Simulation summary

At the PBE0@PBE level, PdBr$_{2}$ (C2/c, monoclinic) shows a calculated smallest direct gap of 2.960 eV.

At the PBEsol level, HfMo$_{2}$N$_{3}$ (P$\bar{3}$m1, trigonal) shows a density of 11.00 g/cm³, a mean distance to the nearest neighbour of 2.164 Å, a lattice constant a of 3.082 Å, a lattice constant c of 7.568 Å and a mean distance from the Mo site to its 6 nearest neighbours of 2.175 Å.

At the HSE06 level, Ga$_{2}$PAs (P3m1, trigonal) shows a calculated smallest direct gap of 1.371 eV. Experiment gives GaP0.5As0.5 (alloy, F-43m) a smallest direct gap of 2.04 eV (polycrystal, 1e+17 carriers per cm³, 300 K, electroreflectance).

According to HSEsol, VNbO4 (I-4m2) has a largest spin moment on one atom of 1.523 μB.

According to PBE, Lu$_{4}$NiCd (F$\bar{4}$3m, cubic) has a magnetic moment of 0.00 μB per atom.

According to PET-MAD-S 1.6 (machine-learned potential), Ga4AlAs5 (R3m) has a lowest optical phonon at the zone centre (negative if imaginary) of 44.23 cm⁻¹.

At the PBEsol level, Cd2As2O7 (Fd-3m) shows a density of 6.781 g/cm³, a mean distance to the nearest neighbour of 1.943 Å, a lattice constant a of 9.842 Å and a mean distance from the As site to its 6 nearest neighbours of 1.873 Å.

At the PBEsol level, hcp Ni (P63/mmc) shows a density of states within about 0.2 eV of the Fermi level of 1.979 states/eV per atom, a spin polarisation near the Fermi level of -82.97 % and a largest spin moment on one atom of 0.697 μB. As measured, Ni (Fm-3m) has an ordered moment of 0.6 μB (for Ni, reduced to saturation at 0 K).

According to PBE+U, SrV$_{2}$Al$_{2}$O$_{7}$ (P1, triclinic) has a largest spin moment on one atom of 1.880 μB.

According to PBEsol, Sn$_{3}$GeSe$_{4}$ (Imma, orthorhombic) (remark: doubtful: the cells may differ in a second way, such as a distortion that only some of them made, so their differences needn't come from the stated change) has an energy relative to the P4/mmm order of -3.089 meV/atom.

According to LDA+SOC, 2H-WTe$_{2}$ has a volume of 24.1 Å³ per atom.

According to HSE06, Sc2AlN3 (P-3m1) (+2% uniaxial strain along [1-100]) has a calculated smallest direct gap of 3.074 eV.

According to PET-OMat-S (machine-learned potential), TiNbAl$_{6}$ (Cmmm, orthorhombic) (under uniaxial strain of -0.5% in the [100] direction) has a lowest optical phonon at the zone centre (negative if imaginary) of 150.6 cm⁻¹.

At the PET-OMAD-S (machine-learned potential) level, Zr$_{3}$Mo$_{2}$AlN$_{6}$ (P3m1, trigonal) (uniaxial [0001] strain of +3%, laterally clamped) shows an energy relative to the unstrained cell of 16.63 meV/atom and a uniaxial stress, positive in tension of 16.53 GPa.

At the PBE+D3(BJ) level, W$_{4}$S$_{5}$Se$_{3}$ (Cm, monoclinic) (under uniaxial strain of +1% in the [001] direction) shows a longest distance from W to its first shell of neighbours of 2.537 Å and a mean transverse strain of -0.165 %.

At the PET-OMat-S+D3(BJ) (machine-learned potential) level, rock-salt BaO shows a bulk modulus of 79 GPa. As measured, it has a bulk modulus of 66.2 GPa (6-coordinated).